We ran r2SCAN on the (0001) MnNi2Sn2 surface [P-3m1] and found that its E_vac − E_F is 4.4 eV.

When the (0001) Ga8RhO12F3 surface [P-3] is calculated with r2SCAN+rVV10, the depth of the valence band maximum below the vacuum level in semilocal DFT is 7.87 eV and the electron affinity (semilocal DFT) is 5.85 eV.

We ran HSE06 on Cu4Ga3AlTe8 [P-4] and found that its calculated band gap with SOC is 1.26 eV. Experiment gives CuAl0.25Ga0.75Te2 (alloy, I-42d) a band gap of 1.34 eV (nanostructure).

When CuIn2PS2 [I-4m2] is calculated with r2SCAN, the shear modulus μ is 29 GPa and the elastic modulus is 76 GPa.

We ran r2SCAN on the (001) MgGaAlO4 surface [Imma] and found that its γ_surf is 1.7 J m⁻².

We ran r2SCAN on the (011) Zn2PtO4 surface [P2_1/m] (remark: may be polar) and found that its γ_surf is 1.5 J m⁻².

We ran r2SCAN on Tb5Mg24 [I-43m] (remark: 4f levels left out) and found that its calculated band gap is 0.0 eV.

We ran r2SCAN on La2Ni2Se [Cmmm] and found that its shear modulus μ is 20 GPa and its elastic modulus is 54 GPa.

We ran r2SCAN+rVV10 on SbTe3 [P-3m1] and found that its ΔH_f is 0.0 eV atom⁻¹.

When a neutral Bi vacancy in YBiSe3 [R3m] (Bi-rich) is calculated with r2SCAN+rVV10, the ΔE_f is 3.2 eV.

We ran r2SCAN on Ti5Ta2Si2N10 [P-3m1] and found that its mass density is 6.94 g/cm^3, its energy relative to competing phases is 32 meV per atom, its crystal binding energy relative to isolated atoms is 6.69 eV atom⁻¹ and its DOS at E_F is 0.21 per eV per atom.

We ran r2SCAN on Ru4Si3 [Pnma] and found that its magnetization M is 0.0 Bohr magnetons per atom.

We ran a learned potential, on a structure that the potential relaxed and DFT didn't on Pd2InAl [P4/mmm] and found that its mean atomic volume of the structure optimised with a machine-learned potential and not with DFT is 15.46 Å3/atom, its ΔE_f with both energy and relaxation from an ML potential instead of DFT is -0.786 eV atom⁻¹ and its MLP-predicted formation energy with respect to competing phases for a structure relaxed by the MLP only, without DFT is 13 meV per atom.

We ran r2SCAN+rVV10 on Mg2TeSe [P-4m2] and found that its mass density is 3.59 g/cm^3, its energy relative to competing phases is 32 meV per atom and its crystal binding energy relative to isolated atoms is 3.43 eV atom⁻¹.

We ran G0W0 with the Wannier-Mott model (from r2SCAN) on AlSi2S [P-3m1] (remark: with the binding by the Wannier-Mott model) and found that its lowest direct excitonic transition energy from G₀W₀ and the Bethe–Salpeter equation is 2.30 eV.

We ran r2SCAN on RuIr4Pd2Hg3Ga6 [Pmmm] and found that its ΔH_f is -0.4 eV atom⁻¹.

We ran r2SCAN on RbTi6N8 [P2_1/m] and found that its ΔH_f is -1.6 eV atom⁻¹.

When BaSc2Se4 [Pmmn] is calculated with r2SCAN, the shear modulus μ is 23 GPa and the elastic modulus is 60 GPa.

When Ca3In4O9 [C2/m] is calculated with HSE06, the calculated E_g^dir is 3.76 eV.

When Lu3TaO7 [C2221] is calculated with r2SCAN, the calculated band gap is 3.8 eV.

We ran r2SCAN on Mn4AlBi2Sb2 [P4_2/m] and found that its magnetization M is 1.7 Bohr magnetons per atom.

We ran r2SCAN on PdHf7O16 [C2/c] and found that its bulk modulus B is 186 GPa.

When Zr4C3N [R-3m] is calculated with r2SCAN, the ΔH_f is -1.3 eV atom⁻¹.

When TlBi4V5W4O32 [P1] is calculated with r2SCAN+rVV10, the ΔH_f is -2.1 eV atom⁻¹.